First-principles data

Crystal; Space group; System; Functional; Remark; Result; expt.
YZrCo3Al; R3m; -; r²SCAN; -; volume 15 Å³/atom; -
Cu1 Pt1 Rh2; I4/mmm, #139; -; r2SCAN+SOC; -; mean Fermi velocity 2.630 10⁵ m/s; -
Al4 B1 N5; R3m, #160; -; HSE06; -; computed band gap 4.2 eV; -
Al2 B2 N1 P3; C2, #5; -; HSE06; -; volume 13 Å³/atom; -
Bi3 P1 S2; Immm, #71; -; r²SCAN; -; energy of formation -0.1 eV/atom; -
Nb1 Pt2 Zn3; P4/mmm, #123; lattice fixed to that of NbNi2Zn3; AM05; -; density of states within about 0.2 eV of the Fermi level 0.276 states/eV per atom; -
BaScCuTe3; Cmcm; -; PET-MAD-S 1.6 (machine-learned potential); -; "lowest optical phonon at the zone centre (negative if imaginary) 43.53 cm⁻¹; mean lattice thermal conductivity at 300 K 1.739 W/(m K); mean lattice thermal conductivity at 300 K with a single isotope of each element 1.750 W/(m K)"; -
ordered Mg1.5Zn0.5SnO3; Pm, #6; -; r2SCAN+rVV10; -; "hole mass (harmonic mean over directions) 1.843 m_e; shear modulus (Hill average) 51.70 GPa; Young's modulus (Hill average) 134.8 GPa; Poisson's ratio (Hill average) 0.303; longitudinal speed of sound in a polycrystal 5.952 km/s"; -
cubic zirconium(IV) nitride; -; (001) in-plane biaxial strain of +1%; PET-OMat-S (machine-learned potential); -; volume 11 Å³/atom; unstrained Zr3N4 (I-43d): volume 10.94 Å³/atom (diffraction)
Au2SiSb; R-3m; on the lattice of Au2GeSb; HSE06; -; computed band gap 0.0 eV; -
In1 Ru1 Zr2; P4/mmm, #123; -; r²SCAN; -; energy of formation -0.5 eV/atom; -
VMn2Si; Fm-3m; at 7.5 GPa; HSE06; -; volume 11 Å³/atom; -
ordered Sn0.25Ge0.125Si0.625; P-42m, #111; +3% axial strain in the [110] direction; GGA-PBEsol; -; volume 24 Å³/atom; -
TiSn3S6Te2; P3m1; -3% uniaxial strain along [11-20]; HSE06+D3(BJ); -; computed band gap 0.0 eV; -
Rb2VBr4I2; C2/m; -; HSE06; doubtful: the cell isn't fully relaxed; volume 36 Å³/atom; -
Ca1 Hf1 Pt2; P4/mmm, #123; -; HSE06; without LO-TO splitting; top optical phonon 197 cm-1; -